DFT results

## S (R-3m)
rev-vdW-DF2 results
D_calc: 2.23 g/cm^3
decomposition energy ΔE_d (compound minus competing phases): 48 meV atom⁻¹
expt.: S (rhombic α, Fddd): density = 2.07 g/cm³ (293 K)

## half-Heusler ScNiSb (F-43m)
HSE06 hybrid DFT results
calculated E_g (direct): 1.55 eV
calculated E_g^SOC: 0.35 eV
expt.: band gap = 0.38 eV (Arrhenius fit of resistivity)

## Mn7Rh8S (Pm-3m)
r2SCAN+rVV10 results
V/N: 14 Å³/atom

## La4Co5Ru (P-1)
r2SCAN meta-GGA results
magnetic moment: 0.0 μB/atom

## YAgTe2 (P3m1), no spin
r2SCAN+rVV10 results
V/N: 31 Å³/atom

## half-Heusler ScPdBi (210) surface
r2SCAN meta-GGA results
E_surf: 1.2 J m⁻²

## GeIr2O7 (P4_2/mnm)
r2SCAN+rVV10 results
V/N: 11 Å³/atom

## Li5Fe2AlO8 (C2)
r2SCAN+U results
remark: the magnetic order is undecided
magnetic moment: 0.5 μB/atom

## ZnAs2 (P21/c), no spin
r2SCAN+rVV10 results
V/N: 23 Å³/atom
expt.: ZnAs2 (P21/c): volume = 23.29 Å³/atom (diffraction)

## Sr2AlGeRu2O10 (Pc)
r2SCAN+U results
V/N: 13 Å³/atom

## BiAuSc2O6 (C2/m)
r2SCAN+rVV10 results
ΔH_f: -2.2 eV per atom

## Ba6Si (P-62m)
r2SCAN meta-GGA results
maximum local moment m_max: 0.10 μB
saturation magnetization: 0.00 T
magnitude of the spin polarization at the Fermi level: 0.00 %